Simulation summary

Fe3CoNi8 [Pmmm], -3.6% biaxial strain in the (001) plane
functional: MACE-MPA-0 (machine-learned potential)
volume: 10.8 A^3/atom

Sn₄GeSi₃ [Pm]
functional: SevenNet-0 (machine-learned potential)
volume: 28.0 A^3/atom

quartz-type germanium dioxide
functional: PW91
volume: 14.0 A^3/atom
experiment: volume 13.54 Å³/atom (298 K, diffraction)

Ir₃Ru₄ [P3m1], -0.75% strain applied along the [112̄0] axis
functional: DFT-PBEsol
volume: 13.6 A^3/atom

Ni₂CoSi₆ [Immm], at 2.5 GPa
functional: DFT-PBEsol
volume: 12.5 A^3/atom

AlY₂N₃ [Immm]
functional: DFT-PBEsol
volume: 12.5 A^3/atom

ZnMgO₂ [P6̄m2]
functional: PET-OMAD-S (machine-learned potential)
volume: 11.2 A^3/atom

IrMo [P6̄m2]
functional: MACE-MPA-0 (machine-learned potential)
volume: 14.8 A^3/atom
experiment: IrMo (Pmma): volume 14.64 Å³/atom (diffraction)

PtTiSSe₃ [P3m1]
functional: PBEsol+D3(BJ)-ATM
volume: 19.1 A^3/atom

CaMgCo2Al8 [Cmmm]
functional: DFT-PBE
volume: 17.8 A^3/atom

NiAgEuP₂ [I4̄m2]
functional: DFT-PBEsol
volume: 16.1 A^3/atom

NbFeO₂Se₂ [P2/m], FM ordering
functional: rev-vdW-DF2
volume: 16.2 A^3/atom

AlGaIn₂P₄ [R3m], at 2 GPa
functional: r2SCAN+D3(BJ)
volume: 22.1 A^3/atom

Zr₂HfGeO₈ [Cm]
functional: vdW-DF2
volume: 14.4 A^3/atom

SbB₃N₄ [P6̄m2]
functional: rev-vdW-DF2
volume: 11.3 A^3/atom

Au₂BaPAs [I4mm]
functional: SevenNet-0 (machine-learned potential)
volume: 23.3 A^3/atom